Calculated properties

When a neutral Ge-on-Si antisite (site 1 of 2) in GeO₈Si₃ (space group Cmmm, orthorhombic) (24-atom simulation cell) is calculated with r²SCAN, the calculated widest gap in the density of states around E_F is 4.697 eV and the calculated E_gap (HOMO-LUMO) is 4.697 eV.
We ran mBJ on anti-Ruddlesden-Popper Ca4Sb2O (space group I4/mmm) and found that its calculated widest gap in the density of states around E_F is 1.365 eV and its calculated E_gap (HOMO-LUMO) is 1.365 eV.
When Hf₂O₈SiSn (space group Imm2, orthorhombic) is calculated with r²SCAN, the calculated widest gap in the density of states around E_F is 3.284 eV and the calculated E_gap (HOMO-LUMO) is 3.284 eV.
When AlAs₃In₂ (space group I4̄m2, tetragonal) is calculated with HSE06@PBE, the calculated widest gap in the density of states around E_F is 0.683 eV and the calculated E_gap (HOMO-LUMO) is 0.683 eV.
We ran PBE0 on a neutral Y-on-Sc antisite (site 4 of 4) in In₂N₇Sc₄Y (space group Cm, monoclinic) (28-atom simulation cell) and found that its calculated widest gap in the density of states around E_F is 2.645 eV and its calculated E_gap (HOMO-LUMO) is 2.645 eV.
We ran vdW-DF-cx on C substituting for N (site 1 of 2) in β-Si3N4 (space group P63/m) (1 in 16) (remark: doubtful) and found that its calculated widest gap in the density of states around E_F is 2.596 eV. In the lab, undoped Si3N4 (amorphous) shows a band gap of 5.0 eV (298 K).
We ran r²SCAN on Cd3S2Se (space group P3m1) and found that its calculated widest gap in the density of states around E_F is 1.176 eV and its calculated E_gap (HOMO-LUMO) is 1.176 eV.
We ran HSE on a sheet of HfZr2S6 and found that its calculated widest gap in the density of states around E_F is 1.979 eV and its calculated E_gap (HOMO-LUMO) is 1.979 eV.
When SnSSe (space group P3m1) is calculated with PBE+D3(BJ), the calculated widest gap in the density of states around E_F is 0.377 eV and the calculated E_gap (HOMO-LUMO) is 0.377 eV. As measured, SnSSe (alloy, P-3m1) has a band gap of 1.59 eV (nanostructure, diffuse reflectance).
When a neutral S-site vacancy (next to 3 Hf) in a sheet of Hf₂S₆Zr (27-atom simulation cell) is calculated with HSEsol, the calculated widest gap in the density of states around E_F is 1.988 eV and the calculated E_gap (HOMO-LUMO) is 0.231 eV.
When a neutral Ca-on-Ba antisite in Ba3CaH8 (space group Pm-3m) (48-atom cell) is calculated with GGA-PBEsol, the calculated widest gap in the density of states around E_F is 0.361 eV and the calculated E_gap (HOMO-LUMO) is 0.361 eV.
When N₄O₃Si₃Y₂ (space group P4̄2₁m, tetragonal) is calculated with PBEsol0, the calculated widest gap in the density of states around E_F is 4.687 eV and the calculated E_gap (HOMO-LUMO) is 4.687 eV.
When Si-site As (next to 4 Si) in GeSi₅ (space group Imm2, orthorhombic) (4% As doping) is calculated with GGA-PBEsol, the calculated widest gap in the density of states around E_F is 0.490 eV and the calculated E_gap (HOMO-LUMO) is 0.000 eV.
When a neutral Pb vacancy in PbCdSeTe (space group R3m) (under -0.5% of biaxial strain in the (0001) plane, 28-atom cell) is calculated with GGA-PBE, the calculated widest gap in the density of states around E_F is 0.624 eV and the calculated E_gap (HOMO-LUMO) is 0.000 eV.
We ran HSE06@PBE on a neutral S-site vacancy (next to 2 Pt and 1 Sn) in PtS₄Sn (space group P2/m, monoclinic) (24-atom supercell, -2.25% in-plane biaxial strain, (001)-oriented (hexagonal parent {10-10})) and found that its calculated widest gap in the density of states around E_F is 0.540 eV and its calculated E_gap (HOMO-LUMO) is 0.540 eV.
When Cl-site Se (next to 2 Zn) in Cl₄MgZn (space group P4̄m2, tetragonal) (12.5% Se doping) is calculated with LDA, the calculated widest gap in the density of states around E_F is 2.619 eV and the calculated E_gap (HOMO-LUMO) is 0.271 eV.